Crystal & Symmetry & experiment & Functional & Volume [Å³ per atom] \\
\hline
Na2CuSbS4 & I-4 & - & hybrid DFT (HSE06) & 24.7 \\
BaHf6N9 & P-31m & - & DFT (r2SCAN) & 15.7 \\
Pt27Cu5 & P4/mmm & - & DFT (r2SCAN) & 14.8 \\
MgZrS3 & R-3 & - & r2SCAN+rVV10 & 20.9 \\
LuIn3O6 & Ia-3 & - & DFT (r2SCAN) & 13.4 \\
CaTh(PO4)2 (calcium thorium phosphate) & P2_1 & - & DFT (r2SCAN) & 12.1 \\
ordered YIn0.9375Al0.0625O3 & P-1 & - & hybrid DFT (HSE06) & 12.7 \\
Sc4AsS4 & I4/m & - & r2SCAN+rVV10 & 20.0 \\
LaZnAsTe & P3m1 & - & r2SCAN+rVV10 & 28.4 \\
Na3Er4MgPd24O32 & Imm2 & - & DFT (r2SCAN) & 11.9 \\
Rb2La2Ta2O9 & P4/mmm & - & DFT (r2SCAN) & 18.2 \\
BiIn2Te4 & I4/m & - & r2SCAN+rVV10 & 35.8 \\
SrBi2O4 & I4/mmm & - & DFT (r2SCAN) & 18.1 \\
K2SbAsF10 & P1 & - & r2SCAN+rVV10 & 15.2 \\
GaNbO4 & C2/m & GaNbO4 (C2): volume 12.59 Å³/atom (diffraction) & DFT (r2SCAN) & 12.4 \\
NbPtAl & F-43m & - & DFT (r2SCAN) & 18.4 \\
Pd3AlH & P4/mbm & - & DFT (r2SCAN) & 12.2 \\
K7PbPdTa7O24 & R3m & - & r2SCANh & 12.6 \\
Mg9Hg8Br18 & P-3m1 & - & DFT (r2SCAN) & 31.8 \\
Ag2BiBr2F3 & P-1 & - & hybrid DFT (HSE06) & 26.0 \\
Mo8Si15S & P4mm & - & DFT (r2SCAN) & 13.4 \\
La12CrMo11N36 & P1 & - & DFT (r2SCAN) & 16.2 \\
CdBe4Te5 & P-4m2 & - & r2SCAN+rVV10 & 24.6 \\
Ca9ReO9 & P4/mmm & - & DFT (r2SCAN) & 13.8 \\